According to DFT-r2SCAN, VTa2Si (I-42m, #121) has a volume per atom of 15.7 Å^3/atom.

At the anisotropic Eliashberg theory in PBEsol level, Ti3NbPb2C2 (P3m1) shows a critical temperature within the anisotropic Migdal–Eliashberg formalism of 3.5 K.

According to optB86b-vdW, BaPdTe2 (Cmcm) has a formation energy from the elements of -0.97 eV per atom.

According to the Bethe-Salpeter equation (on r²SCAN's bands), KSbCl2F2 (C2/c, #15) has a Bethe-Salpeter binding energy Eb of the first singlet exciton of 1.366 eV, a splitting between the lowest singlet and the lowest bright exciton of 0.000 meV, a total oscillator strength density of the lowest-lying bright exciton of 3.67 per nm³, an oscillator strength f of the lowest-energy bright exciton, maximized over light polarization of 11.0 per nm³ and an exciton singlet–triplet splitting of 923.3 meV.

At the r²SCAN+rVV10 level, Cs2H2S (P4mm, #99) shows a volume per atom of 26.9 Å^3/atom.

At the DFT-r2SCAN level, LuOI (P4/nmm, #129) shows a volume per atom of 23.8 Å^3/atom. Experiment gives it a volume of 22.80 Å³/atom (293 K, diffraction).

According to PBEsol, harmonic, RhRuSb2 (P2_1/m, #11) (element: Sb) has a one-dimensional root mean square displacement of antimony atoms at 298 K (PBEsol) of 0.065 Å.

At the optB86b-vdW level, PbSiP (P-3m1, #164) shows a mass density of 6.16 g cm⁻³, an energy above the lowest-energy combination of other phases of 42 meV per atom and a Fermi-level density of states of 0.24 per eV per atom.